Simulation summary

r2SCAN+U+rVV10 predicts that Cu<sub>3</sub>MnTc<sub>4</sub>O<sub>12</sub> [Im-3, no. 204] has a largest atomic moment of 4.61 μB, a magnetisation of 0.00 T and a lead of parallel spins over the best other order of -4.5 meV per magnetic atom.
Experiment gives PbZrO3 (Pbam) a density of 8.3 g/cm³. r²SCAN predicts that PZO [R3c, no. 161] has a density of 7.89 g/cm³, an energy above competing phases of 33 meV/atom and a cohesive energy of 6.12 eV/atom.
r²SCAN predicts that SrSnO [P4/nmm, no. 129] has a volume of 21.1 Å³ per atom.
r²SCAN predicts that Ca<sub>7</sub>B<sub>2</sub> [Fmm2, no. 42] (remark: the magnetic order is undecided) has a largest atomic moment of 0.07 μB, a magnetisation of 0.01 T and a size of the spin polarisation at Fermi level of 4 %.
r2SCAN+rVV10 gives FeTe [P63/mmc] a formation energy of 0.05 eV per atom.
r²SCAN gives Pt<sub>2</sub>GaB<sub>2</sub> [Pmmn, no. 59] a formation energy of -0.10 eV per atom.
Experiment gives CuTi2S4 (Fd-3m) a volume of 17.89 Å³/atom (293 K, diffraction). r²SCAN gives CuTi<sub>2</sub>S<sub>4</sub> [Pm, no. 6] a volume of 18.1 Å³ per atom.
r²SCAN predicts that LaMn<sub>3</sub>AlN<sub>4</sub> [C2/m, no. 12] has a density of 5.94 g/cm³, an energy above competing phases of 34 meV/atom, a cohesive energy of 5.04 eV/atom and a states at Fermi level of 0.18 per eV per atom.
r²SCAN predicts that the potassium ferrite (2-1-13) surface [R3, no. 146] (remark: perhaps lowered by a distortion) has a surface energy of 0.65 J/m².
r²SCAN gives YVNi [P-4m2, no. 115] a shear modulus of 24 GPa and a Young's modulus of 66 GPa.
r2SCAN+U predicts that CuAuCrO5 [C2/m] has a largest atomic moment of 0.42 μB, a magnetisation of 0.00 T and a lead of parallel spins over the best other order of -42 meV per magnetic atom.
r²SCAN gives Li<sub>4</sub>MgFe<sub>4</sub>Co<sub>2</sub>SiAs<sub>5</sub> [Cmm2, no. 35] a formation energy of -0.35 eV per atom.
r²SCAN predicts that In<sub>2</sub>NbO<sub>5</sub> [Cm, no. 8] has a formation energy of -2.22 eV per atom.
r²SCAN gives Hf<sub>2</sub>Mo<sub>2</sub>N [P4/nmm, no. 129] a volume of 15.2 Å³ per atom.
r²SCAN predicts that Ga7C [P63/mmc] has a volume of 17.4 Å³ per atom.
r²SCAN predicts that Sr<sub>3</sub>O<sub>2</sub> [Pmmn, no. 59] has a magnetic moment of 0.00 μB per atom.